Simulation summary

We ran r²SCAN on cubic Cs2LiTlCl6 [Fm-3m, no. 225] and found that its lattice constant a is 10.43 Å. We ran GGA-PBEsol on orthorhombic Zr2IrPtGaAl [Amm2, no. 38] (remark: doubtful: it relaxed to a cell whose proportions differ from the given one's by over 8%) and found that its electronic DOS in a window of about ±0.4 eV centered on the Fermi energy is 0.574 states/eV per atom and its mixing enthalpy with respect to P-6m2 Zr2Pt2GaAl and P-6m2 Zr2Ir2GaAl is -2.634 meV/atom. When Al substituting for In (next to 2 As and 2 P) in In2Ga5P6As [P1] (1 in 4) is calculated with GGA-PBEsol, the theoretical largest eigenvalue gap in the neighborhood of the Fermi level is 1.253 eV and the theoretical highest occupied to lowest unoccupied eigenvalue gap is 1.253 eV. When orthorhombic AgCu2GaS4 [Pmn21, no. 31] is calculated with r²SCAN, the electronic DOS in a window of about ±0.4 eV centered on the Fermi energy is 0.648 states/eV per atom. We ran LDA (VWN) on orthorhombic VW2Si6 [C222, no. 21] and found that its electronic DOS in a window of about ±0.2 eV centered on the Fermi energy is 0.284 states/eV per atom. We ran HSE on monoclinic ordered PbSe0.5Te0.5 [C2/m, no. 12] and found that its minimum nearest-neighbour distance is 3.053 Å. When Ni2SiO4 spinel is calculated with GGA-PBEsol, the V/N is 9.2 Å^3/atom. When it is measured, the volume is 9.30 Å³/atom (296 K, diffraction). We ran GGA-PBEsol on TaW5As6 [Amm2] and found that its E_form is 0.01 eV atom⁻¹.